DFT results

PBE+U gives CoMg3F8 in Cmmm a largest on-site spin moment of 2.749 μ_B.
DFT-PBEsol predicts that tungsten trioxide (WO3) in P4/nmm (-1.5% biaxial strain parallel to (110)) has an atomic volume of 13.6 Å³/atom. When unstrained WO3 (P4/nmm) is measured, the volume is 13.83 Å³/atom (diffraction).
PBE+D3(BJ) predicts that Janus SnSSe has an atomic volume of 23.9 Å³/atom.
DFT-PBEsol predicts that Ga2InN3 in P3m1 ((0001)-plane biaxial strain: +2%, cell clamped out of plane) has a strain energy Es of 10.58 meV/atom and a mean in-plane normal stress in the tension-positive convention of 7.047 GPa.
MACE-MPA-0 (machine-learned potential) predicts that BiAg2Au in P-6m2 (remark: without LO-TO splitting) has an ω_max(Γ) of 135 cm⁻¹.
DFT-PBE predicts that ordered Ga0.75Al0.25As0.25Sb0.75 in P3m1 (+1% biaxial strain parallel to (10-10)) has an atomic volume of 28.9 Å³/atom.
DFT (r2SCAN) gives PtW2 in Fm-3m a ΔEf of 0.92 eV atom⁻¹.
MACE-MPA-0 (machine-learned potential) gives Ti2FePt3 in R-3m a Voigt–Reuss–Hill shear modulus of 90.26 GPa, a Hill-averaged Young's modulus of 235.1 GPa, a C11 of 353.6 GPa, a C12 of 135.8 GPa, a C13 of 120.0 GPa and a C33 of 326.9 GPa.
DFT (LDA) gives NiPtFeTi in Pmmm a net magnetic moment μ of 0.42 Bohr magnetons per atom.
r2SCAN+rVV10 gives SnZrSSe3 in P3m1 (+2.4% biaxial strain parallel to (0001)) an orientationally averaged effective hole mass (harmonic average) of 0.649 m_0, a strain energy Es of 12.69 meV/atom and a mean in-plane normal stress in the tension-positive convention of 3.202 GPa.
MACE-MPA-0 (machine-learned potential) predicts that ordered Mg0.5Zn0.5GeO3 in R3 (+1% biaxial strain parallel to (0001)) has a strain energy Es of 2.572 meV/atom and a mean in-plane normal stress in the tension-positive convention of 3.985 GPa.
DFT (LDA) gives KLiPdBr4 in Pmmm an atomic volume of 26.8 Å³/atom.